DFT results

Calculations on tetragonal chromium osmium oxide CrOsO6 (P4/mbm) (biaxially strained by +1% in the (001) plane) with r2SCAN meta-GGA yield a volume of 12.1 Å3/atom.
Calculations on monoclinic Rb2Cu2Cl3Br3 (Cm) (+1% uniaxial deformation along [100]) with CHGNet 0.3.0 (machine-learned potential) yield a volume of 28.1 Å3/atom.
Calculations on trigonal WTiSSe3 (P3m1) with PBE+D3(BJ) yield a volume of 19.7 Å3/atom.
With GGA-PBEsol, we obtain for tetragonal lead gallium niobium oxide Pb2GaNbO6 (P4/mmm) a volume of 12.9 Å3/atom.
Calculations on trechmannite (AgAsS2) (biaxially strained by +1% in the (0001) plane) with PET-MAD-S 1.6 (machine-learned potential) yield a volume of 22.3 Å3/atom. Experimentally, unstrained AgAsS2 (R-3) has a volume of 21.44 Å³/atom (diffraction).
With EAM (force field), we obtain for PtPdAu2 (P2/m) a volume of 15.8 Å3/atom.
Calculations on tetragonal barium germanide BaGe4 (I4/mmm) with GGA-PBEsol yield a volume of 23.6 Å3/atom.
Calculations on Y2CrMnO6 (P-6m2) (+1.2% biaxial strain in the (10-10) plane) with MACE-MPA-0 (machine-learned potential) yield a volume of 13.1 Å3/atom.
With GGA-PBE, we obtain for tetragonal intermetallic Mn3Ru3Sn2 (P4mm) (remark: doubtful) a volume of 15.6 Å3/atom.
With GGA-PBEsol, we obtain for tetragonal Zn3SSe2 (I-4m2) a volume of 21.3 Å3/atom.
Calculations on cubic intermetallic CoZnAl (F-43m) with MACE-MPA-0 (machine-learned potential) yield a volume of 15.0 Å3/atom.
With GGA-PBEsol, we obtain for MoFe2B4 (Immm) a volume of 8.1 Å3/atom. Experimentally, it has a volume of 8.47 Å³/atom (diffraction).
With GGA-PBEsol, we obtain for tetragonal barium chromium antimonide BaCrSb2 (I4/mmm) (P = 1.5 GPa) a volume of 27.9 Å3/atom.
Calculations on orthorhombic Zn3Ge3As4F4 (Imm2) with SevenNet-l3i5 (machine-learned potential) (remark: doubtful: it relaxed to a cell whose proportions differ from the given one's by over 8%) yield a volume of 20.5 Å3/atom.
Calculations on orthorhombic hafnium niobium silicide HfNb3Si4 (Pmmn) with PET-OMAD-S (machine-learned potential) yield a volume of 16.0 Å3/atom.
Calculations on trigonal ordered Mg0.25Zn0.75O (P3m1) (biaxially strained by -0.5% in the (0001) plane) with GGA-PBEsol yield a volume of 11.8 Å3/atom.
Calculations on orthorhombic lead titanium ruthenium oxide Pb2TiRuO6 (Pmm2) with MACE-MPA-0 (machine-learned potential) yield a volume of 12.8 Å3/atom.
Calculations on tetragonal tungsten sulfide WS3 (P-42_1m) with GGA-PBE yield a volume of 38.4 Å3/atom.
With GGA-PBEsol, we obtain for rhombohedral gallium telluride Ga7Te10 (R32) (-1.2% uniaxial deformation along [1-100]) a volume of 30.5 Å3/atom. Experimentally, unstrained Ga7Te10 (R32) has a volume of 31.10 Å³/atom (diffraction).
With GGA-PBE, we obtain for L12 TaIr3 a volume of 15.1 Å3/atom. Experiment gives it a volume of 14.70 Å³/atom (diffraction).
Calculations on Ti2CoSi (F-43m) with GGA-PBE yield a volume of 13.6 Å3/atom.
With MACE-MPA-0 (machine-learned potential), we obtain for 4H-Ge (biaxially strained by +2.25% in the (10-10) plane) a volume of 24.3 Å3/atom. When unstrained Ge (Fd-3m) is measured, the volume is 22.63 Å³/atom (diffraction).
Calculations on CdPt3 (Pm-3m) with GGA-PBE yield a volume of 16.5 Å3/atom.
With SevenNet-0 (machine-learned potential), we obtain for trigonal intermetallic Co3Cu4Ga (P3m1) a volume of 12.1 Å3/atom.
Calculations on YTaO4 (C2/m) with MACE-MPA-0+D3(BJ) (machine-learned potential) yield a volume of 15.5 Å3/atom. Measurements on YTaO4 (P2/c) find a volume of 12.21 Å³/atom (diffraction).
With GGA-PBE, we obtain for Fe6Co (C2/m) (-0.5% uniaxial strain along [001]) a volume of 11.5 Å3/atom.
With MACE-MPA-0+D3(BJ) (machine-learned potential), we obtain for orthorhombic ordered Ta0.25Nb0.75Sb (Pmm2) a volume of 20.8 Å3/atom.
Calculations on HfNb5N6 (Cmmm) with PET-OMAD-S (machine-learned potential) yield a volume of 10.7 Å3/atom.
With SevenNet-l3i5 (machine-learned potential), we obtain for orthorhombic lithium copper oxide LiCuO (Cmcm) a volume of 13.1 Å3/atom. When LiCuO (I4/mmm) is measured, the volume is 11.50 Å³/atom (diffraction).
Calculations on tetragonal PrBi2O4I (P4/mmm) with SevenNet-l3i5 (machine-learned potential) yield a volume of 19.9 Å3/atom. As measured, it has a volume of 18.94 Å³/atom (diffraction).
With PET-OMat-S (machine-learned potential), we obtain for trigonal Al3N2P (P3m1) a volume of 13.4 Å3/atom.
With GGA-PBE, we obtain for monoclinic lithium cobalt oxide LiCo2O4 (P2/m) (+1.5% uniaxial deformation along [010]) a volume of 9.6 Å3/atom.